According to DFT (r2SCAN), intermetallic VPd6Ga (P4/mmm) has a V/N of 14.6 A^3/atom.
At the r²SCAN+rVV10 level, BrCl3K (P1) shows a V/N of 29.5 A^3/atom.
According to DFT (r2SCAN), copper chromium titanium sulfide (CuCrTiS4) (Pnma) has a V/N of 17.3 A^3/atom.
At the DFT (r2SCAN) level, intermetallic Zr2Mo3Ir (P63/mmc) shows a V/N of 17.7 A^3/atom.
According to DFT (r2SCAN), intermetallic Ta2WMo3 (Cmmm) has a V/N of 16.3 A^3/atom.
At the DFT (r2SCAN) level, NaO14S2V3 (R32) shows a V/N of 12.3 A^3/atom.
According to DFT (r2SCAN), intermetallic Sc3Ru2 (P4/mmm) has a V/N of 18.1 A^3/atom.
According to DFT (r2SCAN), intermetallic Ni7Pd (P-6m2) has a V/N of 11.2 A^3/atom.
At the DFT (r2SCAN) level, intermetallic K6AgSn2 (R-3m) shows a V/N of 40.7 A^3/atom.
According to DFT (r2SCAN), Mn3Ni7Ge2 (I4/mmm) has a V/N of 11.8 A^3/atom.
At the DFT (r2SCAN) level, yttrium iron boride (Y2Fe5B4) (Fmmm) shows a V/N of 11.9 A^3/atom.
According to DFT (r2SCAN), Zr6NiZn2 (P-62m) has a V/N of 19.8 A^3/atom.
At the DFT (r2SCAN) level, intermetallic MgNi2Ga5 (Immm) shows a V/N of 15.5 A^3/atom.
According to r²SCAN+U, barium titanium oxide (Ba2Ti13O22) (P21) has a V/N of 11.6 A^3/atom. Measurements on Ba2Ti13O22 (Cmce) find a volume of 11.20 Å³/atom (diffraction).
At the DFT (r2SCAN) level, YMnIrGe2 (I-4m2) shows a V/N of 17.5 A^3/atom.
According to DFT (r2SCAN), calcium copper silver phosphide (Ca2Cu3AgP4) (P-4m2) has a V/N of 16.6 A^3/atom.